We ran PBEsol on TaNb2VN4 [Pmm2] (under biaxial strain of +3% in the (001) plane) and found that its volume is 10.6 Å³/atom.
We ran MS0 on TiN [P63/mmc] (P = 1.5 GPa) and found that its volume is 9.8 Å³/atom. Experimentally, TiN (Fm-3m) at ambient pressure has a volume of 9.51 Å³/atom (diffraction).
We ran WC on Ni5GeSi [P4/mmm] and found that its theoretical band gap is 0.00 eV.
When CrTiNbN3 [I4mm] is calculated with r²SCAN (remark: not the ground state; doubtful), the formation energy is -1.26 eV/atom.